First-principles data

- SnIn2GeO6 (space group R3, #146): PBEsol effective mass of electrons 0.55 m_e
- BiTeI, freestanding sheet, -1% in-plane biaxial strain: MACE-MPA-0 (machine-learned potential) E(ε) − E(0) 1.120 meV atom⁻¹, mean in-plane 2D stress (positive = tensile) -0.321 N/m
- Pb2HfTiO6 (space group P4/mmm, #123): HSE06 calculated Eg (direct) 2.873 eV
- orthorhombic YbH2, ε_[100] = -2%, uniaxial: MACE-MPA-0 (machine-learned potential) V/N 11.1 A^3/atom; vs expt.: unstrained YbH2 (Pnma): volume 11.84 Å³/atom (diffraction)